Computed values

At the PBEsol level, CSi3 in P3m1 (+5.4% shear strain between [0001] and [1-100]) shows a mean distance to the nearest neighbour of 2.016 Å, a shortest distance from C to its first shell of neighbours of 1.913 Å and a longest distance from C to its first shell of neighbours of 2.025 Å.
In experiments on GaN (wurtzite, P63mc), the hole mass is 0.8 m_e (approximate). According to LDA, zinc-blende gallium nitride in F-43m has a hole mass (harmonic mean over directions) of 0.351 m_e.
When Fe (Im-3m) is measured, the volume is 11.84 Å³/atom (diffraction). According to CHGNet 0.3.0 (machine-learned potential), Fe in I4/mmm has a volume of 11 Å³ per atom.
At the PET-OMAD-S (machine-learned potential) level, AuIn in R-3m (remark: doubtful: it relaxed to a cell whose proportions differ from the given one's by over 8%) shows a volume of 21 Å³ per atom.
According to PBE+rVV10L, SnPb3Ge4 in P-43m has a density of states within about 0.2 eV of the Fermi level of 0.159 states/eV per atom.
According to PBE0@PBE, LaAgSTe in P2_1/c has a calculated band gap of 2.1 eV.
At the LDA level, PbHgSSe in P3m1 shows a volume of 31 Å³ per atom.
At the PBE+D3 level, Ga5AlN6 in P3m1 shows a hole mass (harmonic mean over directions) of 0.538 m_e.
At the PET-MAD-S 1.6 (machine-learned potential) level, MgGa2GeN4 in I-4 shows a formation energy of -0.7 eV per atom.
In the lab, Cu2ZnGeTe4 (I-42m) shows a = 5.999, c = 11.918 Å (powder X-ray diffraction) and a density of 6.067 g/cm³ (stannite, 300 K, X-ray). At the PBEsol level, stannite-type Cu2ZnGeTe4 shows a lattice constant a of 5.990 Å, a lattice constant c of 11.86 Å, a density of 6.054 g/cm³ and a mean distance to the nearest neighbour of 2.556 Å.
According to LDA, YAu4In in F-43m has a formation energy of -0.5 eV per atom.
At the PET-OMat-S (machine-learned potential) level, Ag3AuIn4N4I4 in C2 (under uniaxial strain of +2.4% in the [010] direction) shows a volume of 25 Å³ per atom.
At the PBE level, NbRu3O8 in Cmmm (-4.5% uniaxial strain along [100], other dimensions held) shows a density of states within about 0.4 eV of the Fermi level of 0.504 states/eV per atom and a uniaxial stress, positive in tension of -26.86 GPa.
According to r2SCAN+rVV10, Sn2PtS3Se3 in Cm (+1.6% equibiaxial strain in (001)) has a lattice constant a of 19.42 Å, a lattice constant b of 3.762 Å, a lattice constant c of 5.780 Å, a density of 6.021 g/cm³, a mean distance to the nearest neighbour of 2.535 Å and a shortest distance from Se to its first shell of neighbours of 2.520 Å.
At the PBEsol level, K2ZrWO6 in P4/mmm shows a formation energy of -2.5 eV per atom.
At the PBE level, perovskite barium stannate (-1.5% equibiaxial strain in (111)) (remark: doubtful) shows a hole mass (harmonic mean over directions) of 1.019 m_e.
According to PBEsol, HfSi2N4 in R3m has a lattice constant a of 5.746 Å, a lattice constant c of 14.78 Å, a density of 6.854 g/cm³, a mean distance to the nearest neighbour of 1.867 Å, a shortest distance from Hf to its first shell of neighbours of 1.982 Å and a longest distance from Hf to its first shell of neighbours of 2.123 Å.
As measured, Zn2As2O7 (C2/c) has a volume of 12.13 Å³/atom (240 K, diffraction). At the PET-OMat-S+D3(BJ) (machine-learned potential) level, Zn2As2O7 in C2/m shows a volume of 12 Å³ per atom.
Experiment gives HfO2 (phase not stated) a density of 10.108 g/cm³ (X-ray diffraction). According to PBEsol, hafnium oxide in P3_121 has a density of 4.816 g/cm³.
At the revTPSS level, SrPbTiSnO6 in P4mm (on the lattice of BaSrTiSnO6) (remark: doubtful) shows an electron effective mass of 0.73 electron masses.
According to WC, B2 cobalt aluminide has a density of states within about 0.2 eV of the Fermi level of 0.446 states/eV per atom and a mean Fermi velocity of 3.136 10⁵ m/s.
According to rVV10, ordered RuCl1.5Br1.5 in Amm2 has a lattice constant a of 5.811 Å, a lattice constant b of 10.81 Å, a lattice constant c of 6.260 Å, a density of 4.628 g/cm³, a mean distance to the nearest neighbour of 2.452 Å and a shortest distance from Ru to its first shell of neighbours of 2.409 Å.
According to MACE-MPA-0 (machine-learned potential), ordered Sn0.3Ge0.6Si0.1 in R3m (remark: without LO-TO splitting) has a highest zone-center phonon of 328 cm⁻¹.
At the PET-OMat-S (machine-learned potential) level, CaZnSeTe in R3m shows an elastic constant C11 of 50.45 GPa, an elastic constant C12 of 26.45 GPa, an elastic constant C13 of 25.26 GPa, an elastic constant C33 of 59.47 GPa and an elastic constant C44 of -2.22 GPa.
According to optB86b-vdW, Sc2InN3 in P-3m1 has a calculated smallest direct gap of 2.114 eV.
At the PBE+D3(BJ) level, ordered BiSbS0.5Te2.5 in Pm (under uniaxial strain of +3% in the [100] direction) shows a longest distance from Bi to its first shell of neighbours of 3.252 Å and a mean transverse strain of -1.037 %.
Experiment gives LaPt5 (P6/mmm) a band gap of 0 eV (CaCu5 type, a metal, no gap). According to r2SCAN, LaPt5 in P6/mmm has a calculated band gap of 0.0 eV.
According to r2SCAN+D3(BJ), NbW3S8 in Pmm2 (+3.6% biaxial strain in the (010) plane) has a lattice constant a of 3.326 Å, a lattice constant b of 12.12 Å, a lattice constant c of 5.767 Å, a density of 6.434 g/cm³, a mean distance to the nearest neighbour of 2.436 Å and a shortest distance from S to its first shell of neighbours of 2.417 Å.
According to SevenNet-0 (machine-learned potential), MnFeSn4 in I422 has a formation energy of 0.0 eV per atom.
At the PBE+D3(BJ) level, PbSnO2 in P4/nmm (+1.6% equibiaxial strain in (001)) shows a strain normal to the (001) plane of -1.763 %.
According to PET-OMAD-S (machine-learned potential), Mg2STe in P3m1 (-2.4% biaxial strain in the (11-20) plane) (remark: without LO-TO splitting) has a highest zone-center phonon of 349 cm⁻¹.
According to r2SCAN, TiSiC2 in P3m1 (under uniaxial strain of -2.4% in the [1-100] direction) (remark: doubtful: it includes the strain energy of another functional's geometry) has an energy relative to the unstrained cell of 4.887 meV/atom.